Simulation summary

cuprostibite (Cu2Sb) by DFT-PBE → atomic volume 16.7 Å³/atom; vs lab value: volume 16.28 Å³/atom (diffraction)
Ba2HgS5 (Pnma) by revPBE → heat of formation -1.09 eV/atom
hauerite (MnS2) (Pa-3) by DFT (LDA) → unit cell dimension a 5.392 Å; vs lab value: a = 6.11 Å (pyrite)
cubic Laves phase HfV2 by PBE0 (remark: in its own antiferromagnetic order) → net spin moment 0.00 Bohr magnetons per atom
C15 GdFe2 (Fd-3m) by DFT-PBEsol → net spin moment 1.37 Bohr magnetons per atom; vs lab value: saturation moment per atom 1.2 μB (C15 Laves (MgCu2 type))
sellaite (MgF2), on the r2SCAN structure by r2SCAN with independent particles and G0W0's gap, at long wavelengths → refraction index 1.33, birefringence δ 0.0108; vs lab value: refractive index 1.38 (tetragonal, anisotropic), size of the birefringence 0.012 (single crystal, green light, optically positive)
antifluorite Mg2Ge by RPBE (remark: of the electrons alone, at long wavelengths) → refraction index 4.13, birefringence δ 0.000; vs lab value: refractive index 3.9 (at 550 nm, approximate value)
euclase (BeAlSiO4(OH)) by revPBE → C33 284 GPa, C44 95.8 GPa, C66 73.6 GPa
BiNbO4 (Pnna) by HSE06+D3 → calculated minimum direct band gap 4.45 eV; vs lab value: BiNbO4 (P-1): band gap 3.36 eV (powder, diffuse reflectance)
V6O13 (C2/m) by BLYP → site-resolved spin magnetic moment of V 0.77 μ_B, site-resolved spin magnetic moment of O 0.11 μ_B
Pt2Al3 (P-3m1) by MS2 → heat of formation -0.99 eV/atom; vs lab value: formation enthalpy -475 kJ/mol (quoted from the de Boer and Pretorius compilations)
FeOCl (Pmmn) by revPBE (remark: it relaxed far from the starting structure) → atomic volume 21.8 Å³/atom; vs lab value: volume 16.47 Å³/atom (diffraction)